First-principles data

Compound; Symmetry; System; Functional; Cell volume per atom [Å³/atom]; lab value
cubic Na2TaNbO6; Fm-3m, cubic; under an applied pressure of 12 GPa; PET-OMat-S (machine-learned potential); 12; -
hcp Ir; P63/mmc; -; PBEsol; 14; Ir (Fm-3m): volume = 14.15 Å³/atom (diffraction)
trigonal ordered Mg0.5Cd0.5Te; P3m1, trigonal; -1.5% uniaxial strain parallel to [11-20]; PET-MAD-S 1.6 (machine-learned potential); 34; -
monoclinic MgCdZnO3; P21, monoclinic; -; MACE-MPA-0+D3(BJ) (machine-learned potential); 13; -
cubic RuSi2; Fm-3m, cubic; -; PET-OMat-S (machine-learned potential); 15; -
monoclinic Mo2SSe2Te; Cm, monoclinic; under an applied pressure of 2 GPa; PBE+D3(BJ); 19; -
orthorhombic ordered Ge0.4Sn0.6O2; Cmmm, orthorhombic; -; r2SCAN; 11; -
cubic LuB6; Pm-3m, cubic; -; SevenNet-l3i5 (machine-learned potential); 10; -
rocksalt ZrN; -; under an applied pressure of 10 GPa; r2SCAN; 12; ZrN (Fm-3m) at ambient pressure: volume = 11.99 Å³/atom (diffraction)
orthorhombic In2NP; Pmc21, orthorhombic; +2% uniaxial strain parallel to [100]; r2SCAN+rVV10; 20; -
trigonal B3AlN2P2; P3m1, trigonal; -; r2SCAN; 10; -
tetragonal PtCuAl3; I4mm, tetragonal; -; PBEsol; 14; -